DFT results

K2NiP2 (space group Cmcm), start: r²SCAN by G0W0@r2SCAN → lowest direct r2SCAN+G0W0 bandgap 0.83 eV, Eg,dir − Eg (G0W0 on r2SCAN) 0.00 eV
Co1 Li1 N1 (space group #62) by r2SCAN → maximum on-site magnetic moment 1.93 Bohr magnetons, volume magnetization μ0M 0.00 T, magnitude of the spin polarization at the Fermi level 0.0 %, energetic preference for ferromagnetism over the lowest-lying alternative ordering -129 meV per magnetic atom
Ba1 Be1 H4 O4 (space group #108) by r2SCAN+rVV10 → net magnetization 0.00 Bohr magnetons per atom
Ag3 Rb1 S2 (space group #12) by PBE → net magnetization 0.00 Bohr magnetons per atom
Cu3 Hg1 S8 (space group #148) by r2SCAN+rVV10 → density ρ 5.22 g/cm3, energy above the convex hull of competing phases 39 meV atom⁻¹, cohesive energy per atom 3.31 eV/atom, density of states at the Fermi level 0.45 per eV per atom
NaV2F6 (space group P42/mnm) by r2SCAN → energetic preference for ferromagnetism over the lowest-lying alternative ordering 18 meV per magnetic atom
Co1 Hf1 W1 (space group #74) by r2SCAN → atomic volume 16.0 Å³ per atom
B1 Be3 Sc3 Si2 (space group #189) by PBE → shear modulus G 56 GPa, modulus of elasticity 144 GPa
Al1 Mn1 Si1 (space group #107) by r2SCAN → formation energy -0.29 eV/atom
Al1 Au1 La1 (space group #44) by r2SCAN → energy above the convex hull of competing phases -18 meV atom⁻¹, density of states at the Fermi level 0.52 per eV per atom
fayalite (ferrous orthosilicate) by r2SCAN → maximum on-site magnetic moment 3.42 Bohr magnetons, volume magnetization μ0M 0.00 T, energetic preference for ferromagnetism over the lowest-lying alternative ordering -24 meV per magnetic atom; vs experiment: ordered moment 4.4 μB (single crystal, for Fe, single-crystal neutron diffraction)
mercury(I) tellurite (space group #28) by r2SCAN+rVV10 → density ρ 8.22 g/cm3, energy above the convex hull of competing phases 45 meV atom⁻¹, cohesive energy per atom 2.78 eV/atom; vs experiment: density 8.108 g/cm³ (magnolite, calculated from X-ray cell)